We ran DFT-r2SCAN on Cu4SnP4 [P-43m] and found that its density is 5.069 g/cm³, its mean distance to the nearest neighbour is 2.306 Å, its lattice constant a is 5.460 Å and its mean distance from the P site to its 5 nearest neighbours is 2.344 Å. When rock-salt zirconium(III) nitride is calculated with DFT-PBE, the density is 7.211 g/cm³, the mean distance to the nearest neighbour is 2.297 Å, the lattice constant a is 4.594 Å and the mean distance from the Zr site to its 6 nearest neighbours is 2.297 Å. Experiment gives it a density of 7.3 g/cm³ (B1, X-ray) and a = 4.577 Å (fcc). We ran r2SCAN+D3(BJ) on In3GaS4 [Pm, no. 6] and found that its mean distance from the S site to its 3 nearest neighbours is 2.474 Å. We ran revPBE+D3(BJ) on chalcopyrite CGSe (remark: without LO-TO splitting) and found that its top optical phonon is 250 cm-1. Experiment gives CuGaSe2 (I-42d) a highest zone-centre phonon of 257 cm⁻¹ (polarised infrared reflectivity). We ran r2SCAN+D4 on 2H-copper indium oxide and found that its elastic constant C33 is 357.7 GPa, its elastic constant C44 is 17.98 GPa, its Poisson's ratio (Hill average) is 0.374, its longitudinal speed of sound in a polycrystal is 5.513 km/s, its transverse speed of sound in a polycrystal is 2.473 km/s and its elastic Debye temperature is 348.2 K. We ran GW (G0W0@PBE) on OsRuAs4 [P2/m] (+1.5% uniaxial strain along [001]) and found that its theoretical band gap is 0.85 eV. We ran DFT (LDA) on Ti2Fe4SnC [P4/mmm] (-1.2% biaxial strain in the (100) plane) and found that its lattice constant c is 5.666 Å, its density is 8.505 g/cm³, its mean distance to the nearest neighbour is 2.367 Å, its shortest distance from Fe to its first shell of neighbours is 2.321 Å, its longest distance from Fe to its first shell of neighbours is 2.784 Å and its strain normal to the (100) plane is 1.242 %. We ran RPBE on Ag3CuAl8 [C222, no. 21] and found that its volume is 17.7 Å³/atom. When hexagonal BaTiS3 [P63/mmc] (at 6 GPa) is calculated with DFT-PBE, the lattice constant a is 6.530 Å, the lattice constant c is 5.659 Å, the density is 4.471 g/cm³, the mean distance to the nearest neighbour is 2.575 Å, the shortest distance from S to its first shell of neighbours is 2.402 Å and the longest distance from S to its first shell of neighbours is 2.402 Å. In the lab, BaTiS3 (BaNiO3 type, P63/mmc) at ambient pressure shows a = 6.73, c = 5.829 Å (hexagonal axes, may be orthorhombic). When FeCoPtNi [Pmmm, no. 47] is calculated with WC, the density of states within about 0.2 eV of the Fermi level is 0.716 states/eV per atom, the mean Fermi velocity is 3.440 10⁵ m/s, the spin polarisation near the Fermi level is -50.60 % and the largest spin moment on one atom is 2.927 μB. When Ba5P4 [Pnma, no. 62] (+0.8% uniaxial strain along [001]) is calculated with DFT-PBEsol, the theoretical smallest direct gap is 0.960 eV. When bcc Fe [Im-3m] is calculated with WC, the net moment is 2.15 μB/atom. When it is measured, the saturation moment per atom is 2.22 μB (from saturation magnetisation). We ran DFT-PBEsol on CsLuScCAs [P42mc, no. 105] and found that its density is 4.827 g/cm³, its mean distance to the nearest neighbour is 2.606 Å, its lattice constant a is 4.507 Å and its lattice constant c is 14.89 Å. When GaAlN2 [P3m1, no. 156] (P3m1 order with 17% unlike pairs) is calculated with PET-OMAD-S+D3(BJ) (machine-learned potential), the energy of formation is -1.11 eV/atom. We ran LAK on ice XI (dihydrogen monoxide) (remark: doubtful: it includes the strain energy of another functional's geometry) and found that its energy relative to the I41/amd structure is 3.83 meV/atom. We ran PBE+SOC on NbWGe2Si2 [Cm, no. 8] and found that its density of states within about 0.2 eV of the Fermi level is 0.272 states/eV per atom. We ran optB88-vdW on strontium manganese trioxide [Pm-3m, no. 221] and found that its largest spin moment on one atom is 2.328 μB. In the lab, it shows an ordered moment of 2.6 μB (cubic, for Mn, 77 K). When Y2InGaO6 [P-6m2, no. 187] (at 16 GPa) is calculated with DFT-PBEsol, the lattice constant a is 3.495 Å, the lattice constant c is 11.44 Å, the density is 6.288 g/cm³ and the mean distance to the nearest neighbour is 2.004 Å. We ran DFT-PBEsol on Nb2TiVS8 [Cm, no. 8] and found that its energy of formation is -0.93 eV/atom. When Na2MnV2O7 [P-421m, no. 113] is calculated with PBE+U, the net moment is 0.42 μB/atom. We ran DFT-PBEsol on Tl2ClI [Amm2, no. 38] (-4.5% uniaxial strain along [100]) and found that its hole mass (harmonic mean over directions) is 0.336 m_e, its energy relative to the unstrained cell is 2.684 meV/atom and its uniaxial stress, positive in tension is -0.554 GPa. When SnGe3TeSe3 [Pm, no. 6] (+0.8% biaxial strain in the (001) plane) is calculated with rVV10, the longest distance from Te to its first shell of neighbours is 2.862 Å. When spinel MgRh2O4 [Fd-3m, no. 227] is calculated with DFT-PBE, the theoretical smallest direct gap is 1.157 eV. We ran DFT (LDA) on In4PAs3 [I212121, no. 24] and found that its energy relative to the P-4m2 order is -1.030 meV/atom.